| crystal | space group | case | theory | volume [A^3/atom] | experimental value |
|---|---|---|---|---|---|
| hexagonal Zn2Bi | P6_3/mmc | - | DFT-PBE | 22.5 | - |
| monoclinic CdMnTe2 | Cm | +1.5% uniaxial strain along [100] | DFT-PBE | 34.1 | - |
| hexagonal LaIr5 | P6/mmm | - | r²SCAN+SOC | 17.8 | volume 17.68 Å³/atom (diffraction) |
| tetragonal Cu2InAlTe4 | I-4 | - | optB88-vdW | 29.6 | - |
| rhombohedral Al2SeS | R3m | - | SevenNet-l3i5+D3(BJ) (machine-learned potential) | 23.0 | - |
| orthorhombic TlBiMo2O6 | Pmm2 | -3% biaxial strain in the (100) plane | r²SCAN+rVV10 | 12.6 | - |
| tetragonal CuInSn | I4mm | - | DFT-PBE | 21.5 | - |
| tetragonal ZrNbN2 | P4/mmm | +1% biaxial strain in the (001) plane | DFT-PBEsol | 11.3 | - |